First-principles data

r²SCAN+rVV10 run on PtPdSe4 in P21/c, +4.5% biaxial strain in the (001) plane, other dimensions held (remark: without LO-TO splitting) finished: top zone-centre optical mode = 240 cm^-1
DFT-LDA run on NbAgNi4 in F-43m, #216 finished: cell volume per atom = 12 Å3/atom
DFT-LDA run on A15 V3Pt finished: cell volume per atom = 13 Å3/atom; vs measured: volume 13.95 Å³/atom (diffraction)
SCAN run on Nb2WMo in P4mm, #99 finished: cell volume per atom = 17 Å3/atom
HSE06 hybrid DFT run on CdMg3STe3 in R3m, #160 finished: calculated minimum vertical band gap = 2.468 eV, directionally averaged hole effective mass (harmonic mean) = 0.416 mₑ
r²SCAN+rVV10 run on MoRh2Al in P4/mmm finished: density of electronic states g(E) within roughly 0.2 eV on either side of the Fermi level = 0.340 states/eV per atom, average Fermi velocity = 5.734 10⁵ m/s
DFT (PBEsol) run on AlGaTe3 in Cc, #9 (remark: without LO-TO splitting) finished: top zone-centre optical mode = 331 cm^-1
PET-MAD-S 1.6 (machine-learned potential) run on BaMgCu2P2 in P-3m1, #164, +1% equibiaxial strain in (11-20), other strain components zero (remark: without LO-TO splitting) finished: top zone-centre optical mode = 264 cm^-1
MACE-MPA-0 (machine-learned potential) run on SrCu3S3O in Pm, #6 finished: cell volume per atom = 20 Å3/atom
optB88-vdW run on Hf2RuCu in Fm-3m, #225 (remark: without LO-TO splitting) finished: top zone-centre optical mode = 147 cm^-1
r2SCAN meta-GGA run on BaMnSnSb in Cmcm, #63 finished: density of electronic states g(E) within roughly 0.4 eV on either side of the Fermi level = 0.480 states/eV per atom, spin polarization around the Fermi energy = -19.40 %, maximum atom-resolved spin moment = 4.216 μ_B
r²SCAN-L run on MnIrCoGe in F-43m, at 3 GPa finished: cell volume per atom = 13 Å3/atom
PET-MAD-S 1.6 (machine-learned potential) run on Sr2AuAs in Fm-3m, #225 finished: formation enthalpy = -1.1 eV/atom
r2SCAN meta-GGA run on scheelite-type ScVO4 in I41/a, -1.5% biaxial strain in the (001) plane finished: wavenumber of the lowest-lying optical phonon at the Brillouin zone centre (negative if imaginary) = 178.4 cm^-1, average high-frequency dielectric constant = 5.517, static refractive index n(0) averaged over directions = 2.349, refractive index difference n_e − n_o = -0.165
DFT (PBEsol) run on MgTl2SiS4 in I-42m finished: wavenumber of the lowest-lying optical phonon at the Brillouin zone centre (negative if imaginary) = 11.55 cm^-1
PET-OMat-S (machine-learned potential) run on HfGe in Pnma finished: highest phonon frequency at q = 0 for the cell used in the calculation = 228.8 cm^-1
r2SCAN meta-GGA run on OsSb4 in C2221, #20 finished: calculated band gap = 0.5 eV
DFT (PBEsol) run on Au3Pd2In in P-6m2, #187 finished: cell volume per atom = 17 Å3/atom
r2SCAN meta-GGA run on Sc2CSe in P63/mmc, #194 finished: formation enthalpy = -1.4 eV/atom
DFT (PBEsol) run on NbW2Mo9 in Immm, #71, biaxially strained by +1.5% in the (010) plane (remark: without LO-TO splitting) finished: top zone-centre optical mode = 270 cm^-1
r2SCAN meta-GGA run on BaTiAs2O8 in P-3 (remark: doubtful) finished: m_e* = 2.61 mₑ
evGW0@r²SCAN run on scandium tantalate in C2/c, #15 finished: calculated minimum vertical band gap = 6.094 eV
HSE06 hybrid DFT run on TiVNb2N2 in Imm2 finished: calculated band gap = 0.0 eV
optB88-vdW run on GeSSe in P-3m1, #164 finished: wavenumber of the lowest-lying optical phonon at the Brillouin zone centre (negative if imaginary) = 25.66 cm^-1
r2SCAN meta-GGA run on CaMnTe2O8 in C2/m, #12 (remark: doubtful: two programs disagree under PBEsol) finished: wavenumber of the lowest-lying optical phonon at the Brillouin zone centre (negative if imaginary) = 98.00 cm^-1
r2SCAN meta-GGA run on CsReCl6 in R-3, #148 finished: a-axis lattice constant = 9.442 Å, c = 8.922 Å, D_calc = 3.846 g/cc, average nearest-neighbor distance = 2.486 Å
r²SCAN+rVV10 run on SnTiS2Se2 in P3m1, #156 finished: cell volume per atom = 23 Å3/atom
r2SCAN meta-GGA run on NiAuSn in I4/mmm, #139, uniaxial strain ε = +0.75% along [100] finished: c = 12.53 Å, D_calc = 11.97 g/cc, average nearest-neighbor distance = 2.673 Å, minimum first-shell coordination distance d_min of Ni = 2.652 Å, maximum first-shell bond length around nickel = 2.879 Å, average transverse strain = -0.247 %
r2SCAN meta-GGA run on W2Mo in P4/mmm, #123 finished: D_calc = 16.23 g/cc, average nearest-neighbor distance = 2.738 Å, a-axis lattice constant = 3.160 Å, c = 9.499 Å, mean first-shell distance at the W site = 2.892 Å
HSE06 hybrid DFT run on MgCdSnS3 in P3m1 finished: calculated minimum vertical band gap = 1.780 eV
r2SCAN meta-GGA run on HfZrSi in P4/nmm, #129 finished: wavenumber of the lowest-lying optical phonon at the Brillouin zone centre (negative if imaginary) = 97.30 cm^-1
DFT (PBEsol) run on Zn3AgAl2 in Pm, #6 finished: density of electronic states g(E) within roughly 0.4 eV on either side of the Fermi level = 0.298 states/eV per atom, highest phonon frequency at q = 0 for the cell used in the calculation = 296.1 cm^-1